Calculated properties

Within PBEsol, Cu3VS2Te2 in No. 35 is found to have a volume of 21.5 Å³/atom.
Within HSE06, KCuO in No. 139 (-1.5% equibiaxial strain in (001)) is found to have a volume of 19.7 Å³/atom. Experiment gives unstrained KCuO (I4/mmm) a volume of 19.82 Å³/atom (diffraction).
InAl5As3Bi3 in P3m1 was studied in LAK, where its volume equals 29.8 Å³/atom.
Within r2SCAN, Cd2AlIn3O8 in No. 166 is found to have a volume of 13.0 Å³/atom.
CuF3 in No. 12 (-0.8% equibiaxial strain in (001)) was studied in rVV10, where its volume equals 12.4 Å³/atom.
Within r2SCAN, Sc2AlN3 in No. 63 is found to have a volume of 10.5 Å³/atom.
ZnCd2Se3 in No. 156 (-1% [0001] uniaxial strain) was studied in PBEsol+U, where its volume equals 26.0 Å³/atom.
Within PBEsol, CdZn3Se2Te2 in No. 6 (-1.2% equibiaxial strain in (010)) is found to have a volume of 26.1 Å³/atom.
CaAg2In in No. 139 was studied in r2SCAN+D3(BJ)-ATM, where its volume equals 21.1 Å³/atom.
Ga4NAs2Sb in No. 82 was studied in BEEF-vdW, where its volume equals 21.8 Å³/atom.
KNaO in No. 129 was studied in PBEsol, where its volume equals 16.3 Å³/atom.
Within optB88-vdW, PdTe in No. 63 is found to have a volume of 23.0 Å³/atom. Experimentally, PdTe (P63/mmc) has a volume of 21.17 Å³/atom (diffraction).
Tl4CuAg3S4 in No. 121 was studied in r2SCAN+rVV10, where its volume equals 22.5 Å³/atom.
Within PBEsol, Si2GeSn in Cm is found to have a volume of 24.8 Å³/atom.
Al2CS in P-4m2 (at 1.5 GPa) was studied in PBEsol, where its volume equals 15.0 Å³/atom.
Within r2SCAN, BaGeAs2O8 in No. 12 (-2% equibiaxial strain in (001)) is found to have a volume of 13.6 Å³/atom.
TiGeSi in No. 123 was studied in r2SCAN, where its volume equals 15.1 Å³/atom.
Within MACE-MPA-0 (machine-learned potential), SnGe6C in No. 156 (+2.25% [0001] uniaxial strain) is found to have a volume of 22.2 Å³/atom.
Within r2SCAN+SOC, HfMoSi2C4 in No. 156 (-1% equibiaxial strain in (0001)) is found to have a volume of 12.1 Å³/atom.
Within PET-MAD-S 1.6 (machine-learned potential), RbPbSbBr5Cl in No. 1 is found to have a volume of 40.0 Å³/atom.
Within r2SCAN, BaPt3Ga4 in No. 123 is found to have a volume of 19.9 Å³/atom.
Within PBEsol, AgHg2AlSe2S2 in No. 8 is found to have a volume of 24.5 Å³/atom.
SiC in No. 44 (at a pressure of 5 GPa) was studied in MEAM (force field), where its volume equals 10.0 Å³/atom. Measurements on SiC (R3m) at ambient pressure find a volume of 10.33 Å³/atom (diffraction).
WSSe in No. 160 (+0.5% equibiaxial strain in (0001)) was studied in HSE06+D3(BJ), where its volume equals 17.8 Å³/atom.